Crystal	Symmetry	Case	lab value	Method	Remark	Calculated VBM–CBM gap [eV]
tetragonal CsO2	-	+2.4% (001) biaxial strain, out-of-plane dimension fixed	-	PBEsol	-	0.00
Ag3TlZrS4	P-43m, no. 215	-	-	BEEF-vdW	-	1.96
GeSSe	I212121	-	-	HSE06@PBE	-	2.82
ScPtNiGa	P63mc, no. 186	-	-	r2SCAN	-	0.00
Co2FeAl	Fm-3m, no. 225	-	-	AM05	-	0.00
W4Ge3Si5	Cm	+2.4% biaxial strain in the (010) plane	-	PBEsol	-	0.00
Rb2AuRhF6	Fm-3m, no. 225	-	-	PBEsol	-	0.52
NbRuCoPt	Pmmm	-	-	HSE06	-	0.00
Mg2ZnHg9S6Te6	Cm, no. 8	-	-	WC	-	0.00
montroydite (HgO)	Pnma	+1.5% uniaxial strain along [100]	unstrained HgO (Pnma): band gap 2.2 eV (at an unstated temperature)	LDA	-	0.99
In5Ga3S8	Pm, no. 6	-	-	evGW@r2SCAN	-	2.06
W3MoSe4Te4	Pm, no. 6	-	-	rev-vdW-DF2	-	0.00
PbSnO3	C2/m, no. 12	-1.5% equibiaxial strain in (001)	unstrained PbSnO3 (Fd-3m): band gap 2.8 eV (powder, UV-vis diffuse reflectance)	HSE06	-	2.94
SnGeSTe	Pm	-	-	rev-vdW-DF2	-	0.35
Pt4Cu2Se3S3	P3m1, no. 156	in the Pt4Ag2Se3S3 lattice	-	TASK	doubtful: the gap is so narrow that the bands may be crossed or inverted	0.11
Au9Zn2	C2/m, no. 12	-	-	r2SCAN+rVV10	-	0.00
Co4FePtNi12	P-1	-	-	HSE06	-	0.00
Ag2Te2Se	C2/m, no. 12	-1.5% equibiaxial strain in (001)	-	HSE06	-	0.00
Zr2Ag2Tl3Sn	Fmmm, no. 69	-	-	HISS	-	0.00
Nb2MoWS8	Pmm2	-	-	r2SCAN-L	-	0.00
RbCdCl2Br	P4/mmm, no. 123	uniaxially strained by -1% along [001]	-	r2SCAN0	-	3.83
trirutile Li2TiF6	-	+1.6% equibiaxial strain in (100)	-	GW (G₀W₀@r2SCAN)	-	8.78
B2 IrAl	-	4 GPa	-	PBEsol	-	0.00
UMn2Ge2	I4/mmm, no. 139	+3.6% (001) biaxial strain, out-of-plane dimension fixed	unstrained UMn2Ge2 (ThCr2Si2 type, I4/mmm): band gap 0 eV (a metal, no gap)	HSE06	-	0.00